## beta-GaS (space group P63/mmc), +2% biaxial strain in the (0001) plane, other dimensions held
HSE06@PBE results
calculated VBM–CBM gap: 2.00 eV
expt.: unstrained GaS (beta polytype, hexagonal, P63/mmc): band gap 2.53 eV (300 K, photomodulated reflectance)

## ZnSrBaAs2 (space group P3m1, #156)
HSE06+D3(BJ) results
calculated VBM–CBM gap: 0.00 eV

## MoSSe, sheet
HSE06 results
remark: doubtful: the step to a band edge, which was taken from another method's bands, may not hold here
calculated VBM–CBM gap: 0.00 eV

## Pb2HfZrO6 (space group R3m)
HSE06@PBE results
calculated VBM–CBM gap: 4.41 eV

## GaIn2 (space group P-3m1)
WC results
calculated VBM–CBM gap: 0.00 eV

## Zn4GeSiO8 (space group I-4), +1.5% uniaxial strain along [100]
PBEsol results
calculated VBM–CBM gap: 2.27 eV

## Sn6S3Se2Te (space group P2/m, #10), on the lattice of Pb6S3Se2Te
PBEsol results
calculated VBM–CBM gap: 0.00 eV

## 2H-silicon carbide, started as wurtzite
GW (G0W0@PBE) results
calculated VBM–CBM gap: 3.17 eV
expt.: band gap 3.2 eV (2H)

## Ge3N4 (space group I-43d)
PW91 results
calculated VBM–CBM gap: 1.39 eV

## NiPt2Fe (space group P4/mmm, #123), at 1.5 GPa
PBE results
calculated VBM–CBM gap: 0.00 eV

## Cd2HgSTe2 (space group P3m1, #156), on the lattice of HgZn2STe2
HSE06 results
calculated VBM–CBM gap: 0.47 eV

## In3P2As (space group P3m1, #156), -1% biaxial strain in the (0001) plane
r2SCAN results
calculated VBM–CBM gap: 0.64 eV

## sulfur (space group Pm-3m, #221), at 4.5 GPa
PBEsol results
remark: doubtful
calculated VBM–CBM gap: 0.00 eV
expt.: S (Fddd) at ambient pressure: band gap 2.5 eV

## WTi (space group Cmmm, #65), -3% biaxial strain in the (001) plane, other dimensions held
r2SCAN+rVV10 results
calculated VBM–CBM gap: 0.00 eV

## WReS2Se2, sheet
r2SCAN+D3(BJ)-ATM+SOC results
calculated VBM–CBM gap: 0.26 eV

## Al3GaN4 (space group P-43m, #215), +5.4% shear strain between [001] and [110]
GW (G0W0@PBEsol) results
calculated VBM–CBM gap: 4.51 eV
expt.: Al3GaN4 (alloy, P63mc): band gap 5.2 eV (film, doped, 295 K, photoluminescence)

## MoW3Se8 (space group P-6m2, #187), at 8 GPa
HSE06@PBE results
calculated VBM–CBM gap: 0.84 eV

## epsilon-iron monosilicide
HSE06 results
remark: doubtful: the step to a band edge, which was taken from another method's bands, may not hold here
calculated VBM–CBM gap: 1.44 eV
expt.: band gap 0.06 eV (ε, B20)

## SnO2 (space group P3121), +1% biaxial strain in the (10-10) plane
PBE0 results
remark: doubtful: the k-points may have missed a band edge, or a crossing of bands
calculated VBM–CBM gap: 4.16 eV
expt.: unstrained SnO2 (rutile, P42/mnm): band gap 3.5 eV

## In2S3 (space group P61)
HSE06@PBE results
calculated VBM–CBM gap: 2.65 eV
expt.: In2S3 (beta, tetragonal, I41/amd): band gap 2.0 eV (single crystal, optical absorption)

## niobium pentoxide (space group P21/m, #11), +2.4% uniaxial strain along [100], other dimensions held
GLLB-SC results
calculated VBM–CBM gap: 4.93 eV
expt.: unstrained Nb2O5 (amorphous): band gap 3.4 eV

## SnTiBa2O6 (space group P4/mmm, #123), +2.4% biaxial strain in the (001) plane, other dimensions held
PBEsol results
remark: doubtful
calculated VBM–CBM gap: 1.67 eV

## Ti2CO2 (space group I-4m2, #119)
r2SCAN+rVV10 results
calculated VBM–CBM gap: 1.16 eV

## Sn4CuFe6 (space group R-3m, #166), at 20 GPa
r2SCAN results
calculated VBM–CBM gap: 0.00 eV